DFT results

[GGA-PBEsol] In4AlGaP2As4 (P1): bulk modulus K = 64 GPa
[GGA-PBE] GaP, slab model of the (110) surface, ≈10-Å-thick layer: computed energy gap = 0.94 eV
[GGA-PBEsol] Mg4SSe3 (Pm), neutral Mg vacancy (site 4 of 4), 32-atom cell: net magnetic moment of the simulation cell (spin only) = 2 Bohr magnetons, maximum local spin moment = 0.313 Bohr magnetons
[GGA-PBEsol] V2AlC MAX phase, substitutional Zn impurity at the Al site (Zn_Al), 12.5% Zn-doped: DOS near EF (about ±0.4 eV) = 0.552 states/eV per atom
[HSE06@PBE] hexagonal ordered InSe0.5S0.5 (P6_3mc, #186), free-standing 2D crystal, 1L nanosheet: computed direct gap Eg,dir = 2.591 eV
[GGA-PBEsol] B27-TiB(010) slab, 7.6 Å thick: average nearest-neighbor distance = 2.015 Å, film thickness (nucleus to nucleus) = 6.160 Å, minimum interatomic distance = 1.715 Å
[HSE06@PBE] orthorhombic BaAg2SnS4(001) slab (I222, #23), 12.5 Å thick: electron affinity = 3.84 eV
[rev-vdW-DF2] beta-V2O5 (P21/m), sheet, 1 layer: computed direct gap Eg,dir = 1.759 eV; vs measured: bulk V2O5 (Pmmn): smallest direct gap = 2.3 eV (powder, diffuse reflectance)